First-principles data

r2SCAN meta-GGA gives Bi2GeO5 [Cmc21, No. 36] a V/N of 14.7 Å³ per atom. In experiments on it, the volume is 14.46 Å³/atom (diffraction).
r2SCANh gives LaTaON2 [Fmmm, No. 69] a V/N of 13.1 Å³ per atom.
r2SCAN+rVV10 predicts that ScMoO2 [P2/c, No. 13] has a V/N of 13.2 Å³ per atom.
r2SCAN+rVV10 gives K2HgSnS4 [I-42m, No. 121] a V/N of 25.1 Å³ per atom.
r2SCAN meta-GGA gives GdLu3O6 [Ibca, No. 73] a V/N of 14.3 Å³ per atom.
r2SCAN meta-GGA predicts that A15 Mo3Ga [Pm-3n] has a V/N of 15.1 Å³ per atom. Measurements on it find a volume of 15.06 Å³/atom (40 K, diffraction).
r2SCAN meta-GGA predicts that NaAuTe [P63/mmc, No. 194] has a V/N of 26.6 Å³ per atom. Experimentally, it has a volume of 25.54 Å³/atom (diffraction).
r2SCAN meta-GGA gives CuZnGaSe3 [I-42d, No. 122] a V/N of 22.1 Å³ per atom.
r2SCAN meta-GGA predicts that FeNiSi [Pnma] (no spin) has a V/N of 10.5 Å³ per atom.
r2SCAN+rVV10 gives YZr4N6 [Cmcm, No. 63] a V/N of 12.7 Å³ per atom.
DFT (PBEsol) gives A15 Nb3Os [Pm-3n, No. 223] a V/N of 16.7 Å³ per atom. In experiments on it, the volume is 16.93 Å³/atom (diffraction).
rev-vdW-DF2 predicts that Sb(NS2)8(AsF6)7F6 [C2/m, No. 12] has a V/N of 16.1 Å³ per atom.
r2SCAN meta-GGA predicts that La2CuAl7 [P4mm] has a V/N of 20.3 Å³ per atom.
r2SCAN meta-GGA predicts that Zr2TlN [P63/mmc, No. 194] has a V/N of 17.7 Å³ per atom.
r2SCAN meta-GGA predicts that NaLi6Au5 [Immm] has a V/N of 15.7 Å³ per atom.
r2SCAN meta-GGA gives Ti4Zn3Ga [Pmmm, No. 47] (spin-unpolarized) a V/N of 15.2 Å³ per atom.
r2SCAN meta-GGA gives BaIn2F8 [C2/m, No. 12] a V/N of 12.9 Å³ per atom.
DFT (PBEsol) predicts that Ti2WSi2 [P4/mbm, No. 127] has a V/N of 14.4 Å³ per atom.
r2SCAN meta-GGA predicts that D022 VAl3 [I4/mmm] has a V/N of 14.4 Å³ per atom.
r2SCAN+rVV10 predicts that BaSnAs2 [I4/mcm, No. 140] has a V/N of 28.1 Å³ per atom.
r2SCAN meta-GGA predicts that Sr3Lu4O9 [R3, No. 146] has a V/N of 15.3 Å³ per atom.
r2SCAN meta-GGA gives Sc5O6 [C2/m] a V/N of 11.6 Å³ per atom.
HSE06 hybrid DFT predicts that Ba2MgH6 [P-3m1, No. 164] has a V/N of 14.0 Å³ per atom.
r2SCAN+D4 predicts that Y3C2 [P-3m1, No. 164] has a V/N of 21.1 Å³ per atom.
vdW-DF-cx predicts that 1T-TiTe2 [P-3m1] has a V/N of 25.7 Å³ per atom. When TiTe2 (P-3m1) is measured, the volume is 26.76 Å³/atom (diffraction).
r2SCAN meta-GGA predicts that Ba3Nb2O8 [R-3, No. 148] (spin-unpolarized) has a V/N of 17.5 Å³ per atom. Experiment gives Ba3Nb2O8 (R-3m) a volume of 17.29 Å³/atom (diffraction).
r2SCAN meta-GGA predicts that Lu2In [P63/mmc, No. 194] has a V/N of 25.9 Å³ per atom.
r2SCAN+rVV10 predicts that RbNa3Hg [P21/m, No. 11] has a V/N of 39.5 Å³ per atom.
optB86b-vdW predicts that TiW2O8 [C2/m] has a V/N of 13.7 Å³ per atom.
r2SCAN meta-GGA predicts that SrBiFeTiO6 [R3, No. 146] has a V/N of 12.4 Å³ per atom.
r2SCAN meta-GGA gives LiNb2O5 [Cmcm, No. 63] a V/N of 12.5 Å³ per atom.
r2SCAN+U gives Cr7(PO4)6 [P-1, No. 2] a V/N of 10.9 Å³ per atom.